ZrTiSSe3 (space group Pm), +1% uniaxial strain along [001] by r2SCAN+rVV10 => strain-induced change in total energy 0.751 meV per atom, uniaxial stress (+ tensile, − compressive) 1.163 GPa
NiAs-type IrSn (space group No. 194), +1.5% (11-20) biaxial strain, out-of-plane dimension fixed by LDA => theoretical energy gap 0.00 eV
C<sub>16</sub>H<sub>4</sub>I<sub>4</sub>Sb<sub>4</sub> (space group No. 2), under 1.5 GPa by r2SCAN+D3(BJ) => density of states within about 0.4 eV of the Fermi energy 0.057 states/eV per atom
C<sub>5</sub>H<sub>5</sub>BO<sub>4</sub> (space group No. 14), biaxially strained by -1.2% in the (001) plane by r2SCAN+D3(BJ) => a 3.568 Å, lattice constant b 14.01 Å, lattice parameter c 11.29 Å, density ρ 1.659 g/cc, mean nearest-neighbor separation 1.142 Å, minimum first-shell distance around B 1.353 Å; vs measured: C5H5BO4 (P21/c): a = 3.66, b = 14.252, c = 11.447 Å (100 K, on the paper's own axes)
SnHgSe2 (space group I-42d) by GW (G0W0 from HSE06) => theoretical minimum vertical band gap 1.466 eV
Mg<sub>2</sub>CdGeO<sub>4</sub> (space group No. 8) by PBEsol => ΔH<sub>f</sub> -1.67 eV atom⁻¹
CaSbAsO<sub>6</sub> (space group No. 149) by HSE06 => theoretical minimum vertical band gap 5.293 eV
Sn<sub>2</sub>GeSi (space group No. 166) by PET-OMat-S (machine-learned potential) => ΔH<sub>f</sub> 0.15 eV atom⁻¹